First-principles data

[RPBE] Ba2 Nb1 O6 Tb1 (space group I4/m, no. 87): volume = 16 Å³/atom; vs lab value: volume = 15.19 Å³/atom (diffraction)
[OFR2] FeSi-type CrSi: ΔH_f = -0.2 eV per atom; vs lab value: formation enthalpy = -53.3 kJ/mol (298 K, Knudsen effusion mass spectrometry)
[revTPSS] Mg1 O1: bulk modulus = 158 GPa; vs lab value: bulk modulus = 163 GPa (periclase, adiabatic)
[BEEF-vdW, with its ensemble's spread] Gd1 Pd3 (space group Pm-3m, no. 221): ΔH_f = -0.9 eV per atom; vs lab value: formation enthalpy = -319 kJ/mol (powder, direct synthesis calorimetry)
[PBE0] columbite MnNb2O6 (remark: in its own antiferromagnetic order): magnetic moment = 0.0 μB/atom
[PET-OMat (a learned potential that was trained on PBE), at its own relaxed structure and not DFT's] rock-salt ScN (space group Fm-3m): ΔH_f = -1.9 eV per atom; vs lab value: formation enthalpy = -284.5 kJ/mol (single crystal, 298 K)
[r2SCAN] Ag3 Ba4 Ge20 (space group Pm-3n, no. 223): volume = 24 Å³/atom; vs lab value: volume = 23.59 Å³/atom (diffraction)
[LAK] α-NiS (space group P63/mmc): spin moment at the Ni site = 1.41 μB; vs lab value: ordered moment = 1.7 μB (NiAs type, for Ni, low-temperature phase, approximate)
[r2SCAN0] spinel ZnGa2O4 (space group Fd-3m, no. 227): elastic stiffness constant C33 = 294 GPa, elastic stiffness constant C44 = 128 GPa, elastic stiffness constant C66 = 128 GPa
[PBEsol-1/2] marcasite-type RuSb2 (space group Pnnm, no. 58), structure from r2SCAN relaxation: calculated band-gap energy = 0.2 eV; vs lab value: band gap = 0.3 eV (powder, 300 K, thermal activation of conductivity)
[r2SCAN with independent particles and HSE06's gap, where absorption reaches 1 per μm] Al2 Mg3 O12 Si3 (space group Ia-3d, no. 230), structure from r2SCAN relaxation: calculated optical bandgap = 7.71 eV; vs lab value: band gap = 8.7 eV (pyrope, 300 K, normal-incidence specular reflectance)
[vdW-DF-cx] H3 K1 O6 Se2 (space group Pbcn, no. 60): ΔH_f = -1.1 eV per atom; vs lab value: formation enthalpy = -1329.1 kJ/mol (polycrystal, 298.15 K, solution calorimetry)
[optB88-vdW] Fe1 O4 V2 (space group Fd-3m, no. 227): bulk modulus = 189 GPa
[optB86b-vdW] Tl4CdI6 (space group P4/mnc): lattice constant a = 9.143 angstrom, lattice parameter c = 9.655 angstrom; vs lab value: a = 9.229, c = 9.605 Å (293 K, diffraction)
[RPBE] C15 NdIr2: lattice constant a = 7.736 angstrom; vs lab value: a = 7.605 Å (C15 Cu2Mg type)
[PBE0] KOs2O6 (space group Fd-3m): lattice constant a = 10.074 angstrom; vs lab value: a = 10.101 Å (cubic beta-pyrochlore, X-ray diffraction)